PET-OMat-S (machine-learned potential) predicts that carborundum (SiC) (space group P-6m2) has an energy relative to the P3m1 structure of 776.1 meV/atom.

DFT-PBEsol gives SnGe2Si3N8 (space group C2) a lowest optical phonon at the zone centre (negative if imaginary) of 128.5 cm⁻¹, a mean electronic relative permittivity of 5.416 and a long-wavelength refractive index (mean over directions) of 2.327.

DFT-PBE predicts that O9SeTe2 (space group P-3m1) (at 16 GPa) has a theoretical band gap of 0.00 eV.

DFT-PBE predicts that HfCo2 (space group Fd-3m) (remark: doubtful) has a net moment of 0.41 μB per atom.

DFT-PBEsol gives Co6Ge3Si3Ti (space group P-6m2) (at 6 GPa) a volume of 11.6 Å³ per atom.

SevenNet-l3i5 (machine-learned potential) gives tin(IV) oxide (SnO2) (space group P3221) a volume of 18.0 Å³ per atom. Measurements on SnO2 (P42/mnm) find a volume of 11.92 Å³/atom (diffraction).

DFT (LDA) gives copper thiogallate (CuGaS2) (space group P4/mmm) (under uniaxial strain of +3% in the [001] direction) a theoretical band gap of 0.00 eV. In experiments on CuGaS2 (I-42d), the band gap is 2.53 eV (with an exciton binding energy of 29 meV added, extrapolated to 0 K, by photoluminescence, on a single crystal).

GW (G0W0 from PBE) predicts that ordered Si0.5Sn0.5 (space group P63mc) has a theoretical smallest direct gap of 0.613 eV.

CHGNet 0.3.0 (machine-learned potential) predicts that rhombohedral KNbO3 (space group R3m) (+1% biaxial strain in the (0001) plane) has a volume of 13.9 Å³ per atom. As measured, unstrained KNbO3 (P4mm) has a volume of 12.98 Å³/atom (diffraction).

PET-OMat-S+D3(BJ) (machine-learned potential) gives 2H-WSe2 (space group P63/mmc) (-1% biaxial strain in the (0001) plane) a volume of 19.7 Å³ per atom. Measurements on unstrained WSe2 (P63/mmc) find a volume of 20.26 Å³/atom (diffraction).

DFT-HSE06 predicts that O6Pb2SnTi (space group R3m) (under biaxial strain of -2% in the (0001) plane) has a theoretical band gap of 4.20 eV.

PET-OMat-S (machine-learned potential) predicts that BaTaO3 (space group Pm-3m) has a volume of 14.1 Å³ per atom.

r2SCAN+D4 gives LiCH3S3 (space group Pna21) an energy of formation of -0.30 eV per atom.

PBE+D3(BJ) gives 1T-HfS2 (space group P-3m1) (+1.5% biaxial strain in the (0001) plane) a lowest optical phonon at the zone centre (negative if imaginary) of 153.2 cm⁻¹.

CHGNet 0.3.0 (machine-learned potential) predicts that In3GaN4 (space group Pm) (+1.2% shear strain between [010] and [100]) has an energy relative to the unstrained cell of 0.206 meV/atom and a shear stress of 0.355 GPa.

DFT-r2SCAN predicts that zirconium(III) nitride (ZrN) (space group P63/mmc) has a density of states within about 0.2 eV of the Fermi level of 0.316 states/eV per atom, a shear modulus (Hill average) of 125.7 GPa, a Young's modulus (Hill average) of 320.8 GPa, an elastic constant C11 of 428.9 GPa, an elastic constant C12 of 103.2 GPa and an elastic constant C13 of 139.7 GPa. In experiments on ZrN (fcc, Fm-3m), the Young's modulus is 510 GPa. In experiments on ZrN (rock salt, Fm-3m), the shear modulus is 153 GPa (average shear modulus).